Calculated properties

crystal, space group, system, functional, remark, result, measured
rock-salt yttrium(III) nitride, -, "under uniaxial strain of +3% in the [001] direction, other dimensions fixed", HISS, -, "calculated smallest direct gap 2.139 eV; energy relative to the unstrained cell 12.58 meV/atom; uniaxial stress, positive in tension 8.719 GPa", "unstrained YN (Fm-3m): smallest direct gap 1.45 eV (powder, optical absorption edge)"
NiSn, #194, in the IrSn lattice, PET-OMat-S (machine-learned potential), -, lowest optical phonon at the zone centre (negative if imaginary) 96.69 cm⁻¹, -
SnGe2C, R3m, "+2% biaxial strain in the (0001) plane, other dimensions held", r2SCAN+SOC, -, calculated band gap 0.00 eV, -
TiPtCuZn, #119, -, DFT-PBEsol, -, Poisson's ratio (Hill average) 0.406; elastic constant C11 265.9 GPa; elastic constant C12 92.66 GPa; elastic constant C13 172.0 GPa; elastic constant C33 187.5 GPa; elastic constant C44 86.64 GPa, -
PdCu2Sn2, #187, -, PET-MAD-S 1.6 (machine-learned potential), -, elastic constant C44 24.14 GPa; Poisson's ratio (Hill average) 0.352; longitudinal speed of sound in a polycrystal 4.101 km/s; transverse speed of sound in a polycrystal 1.958 km/s; elastic Debye temperature 250.1 K, -
Zr6CSb, #148, -, DFT-HSE06, -, density of states within about 0.2 eV of the Fermi level 0.324 states/eV per atom; shear modulus (Hill average) 61.82 GPa; Young's modulus (Hill average) 157.6 GPa; elastic constant C11 201.5 GPa; elastic constant C12 69.16 GPa; elastic constant C13 75.22 GPa, -
8H-zinc monosulfide, #186, -3.6% biaxial strain parallel to (10-10), Stillinger-Weber (force field), without LO-TO splitting, top optical phonon 484 cm⁻¹, "unstrained ZnS (F-43m): highest zone-centre phonon 278 cm⁻¹ (at 16 K, by Raman scattering)"
Ni2Sn, #227, -, DFT-r2SCAN, -, energy of formation 0.06 eV per atom, -
ordered MgS0.5Se0.5, #166, "+1% biaxial strain in (0001), no Poisson relaxation", DFT-PBEsol, -, "energy relative to the unstrained cell 1.954 meV/atom; mean in-plane stress, positive in tension 1.679 GPa", -
ordered Si0.4375Ge0.5625, #156, +2.4% axial strain in the [0001] direction, GW (G0W0@r2SCAN), -, calculated smallest direct gap 1.199 eV, -
yttrium sesquioxide, #60, at 5 GPa, DFT-PBEsol, without LO-TO splitting, top optical phonon 587 cm⁻¹, "Y2O3 (Ia-3) at ambient pressure: highest zone-centre phonon 592 cm⁻¹ (powder, Raman)"
gallium(III) phosphate, #82, +1.5% axial strain in the [110] direction, DFT-HSE06, -, lattice constant c 7.408 Å; density 2.922 g/cm³; mean distance to the nearest neighbour 1.575 Å; shortest distance from Ga to its first shell of neighbours 1.819 Å; longest distance from Ga to its first shell of neighbours 1.819 Å; mean transverse strain -0.241 %, "unstrained GaPO4 (α-quartz homeotype, P3121): density 3.57 g/cm³ (single crystal, 298 K)"
HfMnRuRh, #216, -, mBEEF, -, calculated band gap 0.00 eV, -
Al4GaNPAs3, #8, -, DFT-HSE06, -, calculated band gap 1.18 eV, -
ZnAsS, #31, -, DFT-HSE06, -, calculated band gap 0.00 eV, -
ordered In0.5Ga0.5P0.25Sb0.25As0.5, #6, in the In2Al2PSbAs2 lattice, DFT-PBEsol, without LO-TO splitting, top optical phonon 310 cm⁻¹, -
ordered In0.25Ga0.75P0.75As0.25, #160, in the InGa3P3Sb lattice, DFT-r2SCAN, -, mean distance to the nearest neighbour 2.448 Å; mean distance from the As site to its 4 nearest neighbours 2.496 Å, -
Pd3Pt3Ag2, #12, -, PET-MAD-S 1.6 (machine-learned potential), -, shear modulus (Hill average) 51.77 GPa; Young's modulus (Hill average) 141.4 GPa; highest zone-centre vibration of the computed cell 217.3 cm⁻¹; energy of mixing from Pd3Ag and Pt3Ag in the Cmmm structure -12.45 meV/atom; Poisson's ratio (Hill average) 0.365; longitudinal speed of sound in a polycrystal 4.041 km/s, -
Sr2CN2ClBr, #8, -, DFT-HSE06, -, calculated smallest direct gap 5.770 eV, -
Ca4N2ClI, P-6m2, -1% uniaxial strain along [11-20], DFT-PBEsol, -, calculated smallest direct gap 2.367 eV, -
Ge3TiO8, #47, -, WC, -, calculated band gap 1.01 eV, -
Ga2Al2PBi3, #160, -, DFT-r2SCAN, -, density 6.074 g/cm³; mean distance to the nearest neighbour 2.603 Å; lattice constant a 4.349 Å; lattice constant c 42.63 Å; mean distance from the Bi site to its 4 nearest neighbours 2.712 Å, -
vanadium digermanide, #139, [001]–[110] shear strain: +3.6%, TASK, -, density of states within about 0.2 eV of the Fermi level 0.388 states/eV per atom; mean Fermi velocity 5.424 10⁵ m/s, -
TiRuNiAl, #216, in the TiRuRhAl lattice, MS2, -, net moment 0.25 μB per atom, -